Simulation summary

AuInS2 (space group P42/m), +1% biaxial strain in the (001) plane
functional: HSE06
calculated smallest direct gap: 4.203 eV
hole mass (harmonic mean over directions): 1.450 m_e

MgCd2ZnTe4 (space group R3m)
functional: AK13
calculated smallest direct gap: 1.880 eV

Ga6NP5 (space group P3m1)
functional: M05
calculated smallest direct gap: 1.082 eV

NaLiCa2Br6 (space group R3)
functional: HSEsol
calculated smallest direct gap: 5.673 eV

Ta2PdS6 (space group C2/m), +2% biaxial strain in the (100) plane
functional: HSE06+D3(BJ)
calculated smallest direct gap: 0.939 eV
energy relative to the unstrained cell: 7.654 meV/atom
mean in-plane stress, positive in tension: 3.245 GPa

MgLa2GeO6 (space group R-3)
functional: GW (G₀W₀@HSE06)
calculated smallest direct gap: 6.850 eV

C18Br6 (space group Fdd2), at 1.5 GPa
functional: HSE06+D3(BJ)
calculated smallest direct gap: 2.099 eV

Rb2AuI3Br2 (space group P-1)
functional: BEEF-vdW
calculated smallest direct gap: 0.376 eV

Rb2LiAsF6 (space group Fm-3m), -2.4% strain applied along the [001] axis
functional: r²SCAN
calculated smallest direct gap: 5.315 eV

Pb4ZnSeTe4 (space group I4/mmm)
functional: WC
calculated smallest direct gap: 0.942 eV

ordered Zn0.75Cd0.25Se (space group Cm)
functional: PBEsol+D3(BJ)
calculated smallest direct gap: 0.842 eV
experimental value: Zn0.75Cd0.25Se (alloy, F-43m): band gap = 2.46 eV (film, 15 K, photoluminescence)

BaSi4O9 (space group P-6c2)
functional: LAK
calculated smallest direct gap: 5.164 eV

BeHgCdS3 (space group Imm2)
functional: LDA
calculated smallest direct gap: 0.717 eV

MgTiO3 (space group I4/m)
functional: MS0
calculated smallest direct gap: 4.570 eV
experimental value: MgTiO3 (geikielite, R-3): band gap = 3.7 eV

Te2SeSO8 (space group Cm)
functional: HSE06
calculated smallest direct gap: 4.446 eV

Ba4CdO5 (space group I4/m)
functional: B3LYP+SOC
calculated smallest direct gap: 3.828 eV